We ran rSCAN on GeNi2Pt2Si3 (No. 6) (remark: doubtful: it includes the strain energy of another functional's geometry) and found that its formation energy is -0.50 eV/atom.
We ran DFT-PBEsol on a 2D form of SSeW and found that its theoretical smallest direct gap is 1.834 eV.
We ran DFT-PBEsol on ordered Sn0.5Ge2.5N4 (No. 6) (biaxially strained by -1.2% in the (001) plane) and found that its lattice constant a is 8.004 Å, its lattice constant b is 3.099 Å, its lattice constant c is 8.219 Å, its density is 5.508 g/cm³, its mean distance to the nearest neighbour is 1.844 Å and its shortest distance from N to its first shell of neighbours is 1.807 Å.
As measured, unstrained Co9S8 (Fm-3m) has a volume of 14.39 Å³/atom (diffraction). When Co9S8 (Fm-3m) (+1% biaxial strain in the (001) plane) is calculated with DFT-r2SCAN, the volume is 13.7 Å³/atom.
We ran DFT-PBE on Li2MnO8V3 (No. 166) (pressurized to 2 GPa) and found that its density is 4.162 g/cm³, its mean distance to the nearest neighbour is 1.948 Å and its shortest distance from V to another atom is 1.972 Å.
We ran SevenNet-l3i5+D3(BJ) (machine-learned potential) on CuAu-I ordered InGaAs2 (P-4m2) (remark: without LO-TO splitting) and found that its highest zone-center phonon frequency is 224 cm-1.
When ordered CdS0.5Te0.5 (No. 115) (biaxially strained by +1.5% in the (110) plane) is calculated with WC, the volume is 29.6 Å³/atom.
We ran PW91 on ordered Sn0.5Ge0.5O2 (No. 65) (uniaxially strained by -1.5% along [010]) and found that its theoretical smallest direct gap is 0.687 eV.
When a 2D form of AlGaSe2Te2Tl2 is calculated with PBE+D3(BJ), the theoretical band gap is 0.81 eV.
We ran DFT-r2SCAN on Pb2SnTiO6 (P4/mmm) (at 12 GPa) and found that its theoretical smallest direct gap is 2.154 eV.
Experiment gives unstrained Na2O5Si2 (P21/c) a volume of 13.09 Å³/atom (diffraction). We ran DFT-PBEsol on Na2O5Si2 (No. 123) (biaxially strained by -0.5% in the (100) plane) and found that its volume is 9.6 Å³/atom.
As measured, In2S4Zn (spinel, Fd-3m) has a = 10.59 Å (prepared at 40 kbar and 670 K, quenched) and a density of 4.74 g/cm³ (prepared at 40 kbar and 670 K, quenched). We ran DFT (LDA) on In2S4Zn (No. 227) (uniaxially strained by +1.6% along [111]) and found that its lattice constant a is 10.52 Å, its density is 4.829 g/cm³, its mean distance to the nearest neighbour is 2.415 Å, its shortest distance from S to its first shell of neighbours is 2.339 Å, its longest distance from S to its first shell of neighbours is 2.593 Å and its mean transverse strain is -0.419 %.